Calculations on the ordered In0.75Ga0.25N(010) surface [Cm, #8] (d_slab = 6.9 Å) with DFT-PBEsol yield an avg. NN distance r_NN of 2.001 angstrom, a distance between the top and bottom atomic planes of the slab of 5.657 angstrom and a minimum interatomic distance of 1.851 angstrom.
With DFT-PBEsol, we obtain for the (100) surface of ZrMoIr2Si2 [Pmn21] (5.7 Å film) a density of states within about 0.2 eV of the Fermi energy of 0.801 states/eV per atom.
With revPBE, we obtain for Rb2CrF6 [Fm-3m, #225] (remark: doubtful) a density of states within about 0.4 eV of the Fermi energy of 0.426 states/eV per atom and a spin polarisation near the Fermi level of 100 %.
Calculations on a sheet of TlGaSeTe [R3m] (1 layer) with DFT (LDA) (remark: doubtful) yield a VBM depth below vacuum of 5.0 eV.
Calculations on a sheet of BiSbTe3 [C2/m] (1 layer) with PBE+D3(BJ) yield an avg. NN distance r_NN of 3.024 angstrom, a distance between the outermost atomic planes of 7.510 angstrom, a length of lattice vector a of 4.287 angstrom and a lattice constant b of 7.436 angstrom.
With DFT-PBEsol, we obtain for VCr2O6 [P42/mnm, #136] a calculated E_g of 0.0 eV.
With MACE-MPA-0 (machine-learned potential), we obtain for the ordered Ga0.6Al0.4P0.8As0.2(010) surface [Cm, #8] (d_slab = 5.8 Å) a γ_surf of 0.7 J/m2.
Calculations on the ordered ZnS0.4Se0.4Te0.2(010) surface [Imm2, #44] (d_slab = 8.0 Å) with DFT-PBEsol yield a γ_surf of 0.4 J/m2.
Calculations on a lead-on-gallium substitution (6-fold site) in ordered In0.5Ga0.5Sb [Cm, #8] (1 of 8 replaced) with DFT (LDA) yield a density of states within about 0.4 eV of the Fermi energy of 0.422 states/eV per atom.
With DFT-PBE, we obtain for the Fe4Co(0001) surface [R-3m, #166] (d_slab = 8.2 Å) a γ_surf of 2.8 J/m2.
Calculations on a two-dimensional crystal of WSeTe [R3m, #160] (number of layers: 2) with MACE-MPA-0+D3(BJ) (machine-learned potential) yield a cleavage energy of 0.7 J/m2.
Experimentally, SiO2 (amorphous) has an electron affinity of 0.9 eV (300 K, approximate). With DFT (LDA), we obtain for the (110) surface of SiO2 [I-4] (12.3 Å film) a conduction band minimum below the vacuum level of 4.3 eV.
With HSE03, we obtain for AlB2P2As [Imm2, #44] a calculated E_g of 0.7 eV.
With DFT (r2SCAN), we obtain for a neutral Hf vacancy in Hf2CSn MAX phase [P63/mmc] (32-atom cell, from the pure elements) an E_form of 3.8 eV.
With DFT (LDA), we obtain for ordered Ge0.25Si0.75 [R-3m, #166] a density of states within about 0.4 eV of the Fermi energy of 0.454 states/eV per atom.
Calculations on a two-dimensional crystal of ordered HfSSe0.5Te0.5 [Pm, #6] (1L nanosheet) with PBE+D3(BJ) yield a cleavage energy of 0.4 J/m2.
Calculations on neutral antisite titanium on the ruthenium sublattice in TiRuO4 [P-421m, #113] (pure-element reservoirs, 24-atom supercell) with WC (remark: doubtful: it includes the strain energy of another functional's geometry) yield an E_form of -6.0 eV.
With hybrid DFT (HSE06), we obtain for an antimony-on-germanium substitution in ordered Ge1.5Si1.5N4 [P-6, #174] (with 16.7% antimony) a calculated max. energy gap near E_F of 2.850 eV and a calculated highest occupied to lowest unoccupied eigenvalue gap of 0.000 eV.
With DFT-PBEsol, we obtain for the CoPtPdNi(110) surface [P4mm, #99] (d_slab = 3.8 Å) a magnetic moment of 0.9 μ_B/atom.
When the (110) surface of AlNi (Pm-3m) is measured, the work function is 4.81 eV (CsCl structure (B2), (110) face, photoemission low-energy cutoff). With DFT-PBE, we obtain for the B2 AlNi(110) surface (d_slab = 22.5 Å) a work function φ of 4.8 eV.
With DFT-PBEsol, we obtain for a (110)-oriented surface of Pd (palladium) (d_slab = 8.2 Å) an avg. NN distance r_NN of 2.675 angstrom, a distance between the top and bottom atomic planes of the slab of 6.692 angstrom and a minimum interatomic distance of 2.672 angstrom.
Calculations on a (010) thin film of ordered In0.5Al0.5N (~12 Å thick, indexed on the ordered crystal's axes, outermost In replaced by Y) with HSE06@PBE yield a conduction band minimum below the vacuum level of 1.9 eV.
Calculations on C substituting for N (next to 3 Al and 1 Ga) in InGa3Al2N6 [Cm] (1 in 18) with DFT (r2SCAN) yield a M_tot per cell of 1 μ_B and a maximum atom-resolved spin moment of 0.348 μ_B.
With DFT-PBEsol, we obtain for ordered Hg0.75Zn0.25Se0.5S0.5 [Pm, #6] a frequency of the highest optical mode at Γ in the computed cell of 279.8 cm-1.